Computed values

AuPt$_6$Fe [P4/mmm, no. 123] by DFT (r2SCAN) => formation energy -0.14 eV per atom
orthorhombic dicalcium silicide [Pnma, no. 62] by DFT (r2SCAN) => formation energy -0.55 eV per atom [measured: formation enthalpy -168 kJ/mol (powder, 298 K, Knudsen effusion mass spectrometry and microbalance)]
AuCoTi$_3$ [Cmcm, no. 63] by DFT (r2SCAN) => formation energy -0.32 eV per atom
HfInSe$_2$ [R3m, no. 160] by r2SCAN+rVV10 => formation energy -1.07 eV per atom
ScPTe [Pnma] by DFT (r2SCAN) => formation energy -1.08 eV per atom
Rh$_2$UGe$_2$ [I4/mmm, no. 139] by DFT (r2SCAN) => formation energy -0.72 eV per atom
Mn$_2$MgK$_3$Cl$_9$ [P$\bar{3}$m1, no. 164] by r2SCAN+U+rVV10 => formation energy -1.99 eV per atom
La8CoRh3 [R-3m] by DFT (r2SCAN) => formation energy -0.44 eV per atom
Fe$_2$Ti$_3$WP$_6$O$_{24}$ [P1, no. 1] by r2SCAN+U => formation energy -2.56 eV per atom
Zn$_3$Mg [R$\bar{3}$m, no. 166] by DFT (r2SCAN) => formation energy -0.10 eV per atom
La$_3$N$_2$Br$_3$ [Cmcm, no. 63] by r2SCAN+rVV10 => formation energy -2.05 eV per atom
OsBaTeO$_6$ [P312, no. 149] by DFT (r2SCAN) => formation energy -1.65 eV per atom
Ga$_2$Rh$_2$Ba [I4/mmm, no. 139] by DFT (r2SCAN) => formation energy -0.71 eV per atom
Zn3Ga2Al2 [P-1] by DFT (r2SCAN) => formation energy 0.09 eV per atom
C$_9$H$_{14}$ClNO$_4$ [P$\bar{1}$, no. 2] by r2SCAN+rVV10 => formation energy -0.17 eV per atom
FeF$_3$·9H$_2$O [R3, no. 146] by r2SCAN+U+rVV10 => formation energy -1.28 eV per atom
Ag$_4$Mg$_2$Sr$_3$ [C2/m, no. 12] by DFT (r2SCAN) => formation energy -0.24 eV per atom
Mg$_3$V$_4$P$_6$O$_{24}$ [P$\bar{1}$, no. 2] by r2SCAN+U => formation energy -2.71 eV per atom
GaTi$_4$C$_2$As [P$\bar{6}$m2, no. 187] by DFT (r2SCAN) => formation energy -0.92 eV per atom
In$_2$Pt$_3$Pd$_3$ [Pmmm, no. 47] by DFT (r2SCAN) => formation energy -0.46 eV per atom
BiSnY [Cmcm, no. 63] by r2SCAN+rVV10 => formation energy -0.70 eV per atom
Co$_4$Mg$_9$Y$_{11}$ [Cmmm, no. 65] by DFT (r2SCAN) => formation energy -0.10 eV per atom
CuIr$_2$Mg [C2/m, no. 12] by DFT (r2SCAN) => formation energy -0.13 eV per atom
InTa4S8 [P63/mmc] by DFT (r2SCAN) => formation energy -1.16 eV per atom